Computed values

Calculations on gamma-Mg2GeO4 (+3% uniaxial deformation along [001]) with hybrid DFT (HSE06) yield a calculated Eg of 5.13 eV. Experiment gives Mg2GeO4 (spinel, Fd-3m) an optical gap of 5.1 eV (film, spectroscopic ellipsometry). Calculations on HfYB4 in Pmmm, no. 47 with DFT-PBEsol yield a V/N of 10.7 Å3/atom. With HSE06+BSE, we obtain for cubic perovskite SrSiO3 a RI at 589 nm (incl. excitons) of 1.983. In the lab, SrSiO3 (monoclinic) shows a refractive index of 1.637 (at 589 nm, larger of two listed indices). With hybrid DFT (HSE06), we obtain for InGaBP3 in Cm, no. 8 (remark: doubtful: it includes the strain energy of another functional's geometry) a ΔEf of -0.25 eV per atom. Calculations on K5AuI4 in C2/m, no. 12 with DD-RSH-CAM yield a calculated Eg of 4.89 eV. With hybrid DFT (HSE06), we obtain for HgHfCl6 in R-3, no. 148 (+1.5% uniaxial deformation along [0001]) a calculated Eg of 3.36 eV. Calculations on FePt2Hg in P4/mmm, no. 123 (using the FePt2Zn cell parameters) with DFT (r2SCAN) (remark: without LO-TO splitting) yield an ω_max(Γ) of 307 cm-1. With DFT (LDA), we obtain for ordered Sr0.25Ca0.75S in R-3m, no. 166 a mh* (harmonic average over directions) of 0.449 mₑ. Calculations on SnSeS in P2/m, no. 10 with rVV10 yield a calculated Eg of 0.53 eV. Experiment gives SnSeS (alloy, P-3m1) a band gap of 1.59 eV (nanostructure, diffuse reflectance). Calculations on ordered AlTlS0.5Se1.5 in P3m1, no. 156 (-3% equibiaxial strain in (0001)) with WC yield a V/N of 21.5 Å3/atom. With PET-OMAD-S (machine-learned potential), we obtain for PbAgBi in P63mc, no. 186 a ΔEf of 0.06 eV per atom. Calculations on Ti6Al2O in P-3m1 with DFT (r2SCAN) yield a theoretical density of 4.392 g/cc, an average nearest-neighbor distance ⟨dNN⟩ of 2.255 Å, a unit cell dimension a of 5.777 Å, a c-axis lattice parameter of 4.672 Å and an average distance from the Al site to its 12 nearest neighbors of 2.872 Å. Calculations on pyrite-type SiO2 in Pa-3, no. 205 (at a pressure of 3 GPa) with PBE0 yield a calculated minimum direct band gap of 7.547 eV. Experimentally, SiO2 (P42/mnm) at ambient pressure has an optical gap of 8.75 eV (single crystal, 290 K, optical absorption threshold). With rVV10, we obtain for Pb2MnI6 in P-31m, no. 162 a calculated Eg of 1.79 eV. With DFT-PBEsol, we obtain for ordered Hf0.5Ti1.5N in Imma, no. 74 a V/N of 12.8 Å3/atom. With DFT-PBEsol, we obtain for CoZn2Al6 in P-62m, no. 189 a bulk modulus B of 91 GPa. With PBEsol+DMFT, we obtain for Ta3MoO6 in R3, no. 146 a largest lasting magnetic moment of any d shell in the paramagnetic regime of 0.160 μ_B, a maximum instantaneous local moment of a d shell of 1.564 μ_B and a quasiparticle mass renormalisation of 1.043. With DFT (r2SCAN), we obtain for Y4SeS3Cl4 in Fmm2, no. 42 (remark: doubtful) a mh* (harmonic average over directions) of 0.612 mₑ. Calculations on Rb2SrO2 in P-3m1 with DFT-PBEsol yield a bulk modulus B of 10 GPa. With DFT (r2SCAN), we obtain for ordered Sn0.625Si0.375 in P-43m, no. 215 a theoretical density of 4.838 g/cc, an average nearest-neighbor distance ⟨dNN⟩ of 2.647 Å, a unit cell dimension a of 6.150 Å and an average distance from the Sn site to its 4 nearest neighbors of 2.685 Å. Calculations on ScAl2N3 in I-4m2, no. 119 (-1% uniaxial deformation along [001]) with SevenNet-0 (machine-learned potential) yield a V/N of 11.9 Å3/atom. With MACE-MPA-0 (machine-learned potential), we obtain for ordered LaHf0.75Zr0.25Ge in C2/m, no. 12 a V/N of 25.4 Å3/atom. Calculations on CaLaPd in Cmcm with SevenNet-l3i5 (machine-learned potential) yield a VRH shear modulus G of 9.43 GPa, an E_VRH of 25.90 GPa, a Hill-averaged Poisson ratio of 0.374, a longitudinal wave speed cL in a polycrystal of 3.038 km/s, a transverse wave speed cT in a polycrystalline solid of 1.364 km/s and an elastic Debye temperature θD of 145.5 K. Calculations on YInGaAlSb4 in Pm, no. 6 with DFT (r2SCAN) yield a ΔEf of -0.33 eV per atom. With hybrid DFT (HSE06), we obtain for phi-AgIn2 in I4/mcm, no. 140 (at a pressure of 1 GPa) a V/N of 22.3 Å3/atom. In experiments on AgIn2 (I4/mcm) at ambient pressure, the volume is 22.17 Å³/atom (diffraction). With rev-vdW-DF2, we obtain for In5Al2P4As3 in R3m, no. 160 a conduction-band effective mass of 0.05 mₑ. With DFT (LDA), we obtain for RbBeAs in P-6m2 a calculated minimum direct band gap of 0.776 eV. Calculations on Ba2AuP in Fm-3m, no. 225 with PBEsol+D3 yield an elastic constant C44 of 23.22 GPa, a Hill-averaged Poisson ratio of 0.258, a longitudinal wave speed cL in a polycrystal of 3.328 km/s, a transverse wave speed cT in a polycrystalline solid of 1.900 km/s and an elastic Debye temperature θD of 205.1 K. Calculations on ordered Cd0.8Hg0.2S0.4Se0.6 in R3m, no. 160 with hybrid DFT (HSE06) (remark: without LO-TO splitting) yield an ω_max(Γ) of 287 cm-1. With PET-OMAD-S+D3(BJ) (machine-learned potential), we obtain for half-Heusler TiIrSb (-1.2% uniaxial deformation along [110]) a strain energy of 0.917 meV per atom and a stress along the uniaxial loading direction (positive for tension) of -1.403 GPa. Calculations on Li2Nb2Se3O in P3m1 with DFT (LDA) yield a conduction-band effective mass of 0.56 mₑ. With HSE12s, we obtain for PtAl in Pmmn, no. 59 a V/N of 14.7 Å3/atom.